Calculated properties

r²SCAN+rVV10 predicts that Pd₆SnBi₂ (space group I4mm) has a V/N of 19 Å³/atom.

r²SCAN gives Hf₂AsO₂ (space group I4/mmm) a V/N of 14 Å³/atom.

r²SCAN predicts that Sc₂C (space group R-3m) has a V/N of 18 Å³/atom.

r²SCAN+rVV10 predicts that CsLi₂BS₃ (space group Pnma) has a V/N of 23 Å³/atom. Experimentally, CsLi2BS3 (Pnma) has a volume of 23.10 Å³/atom (diffraction).

rev-vdW-DF2 gives BiScS₃ (space group R3c) a V/N of 24 Å³/atom.

r²SCAN+rVV10 predicts that Mg₂HgS₃ (space group Fdd2) has a V/N of 23 Å³/atom.

r²SCAN+rVV10 predicts that clinopyroxene MgGeO3 (space group C2/c) has a V/N of 11 Å³/atom. In the lab, it shows a volume of 10.88 Å³/atom (293 K, diffraction).

r²SCAN+U gives Fe2(SO4)3 (space group R-3) a V/N of 13 Å³/atom. Measurements on Fe2(SO4)3 (R-3) find a volume of 12.75 Å³/atom (diffraction).

r²SCAN gives Mn6Ga2C (space group P4/mmm) a V/N of 13 Å³/atom.

r²SCAN+rVV10 gives LiSbS (space group P4/nmm) a V/N of 23 Å³/atom.

r²SCAN+rVV10 predicts that Ga2As2Te5 (space group P-3m1) has a V/N of 27 Å³/atom.

r²SCAN+rVV10 predicts that Ag₂HgSnSeS₃ (space group Cm) has a V/N of 25 Å³/atom.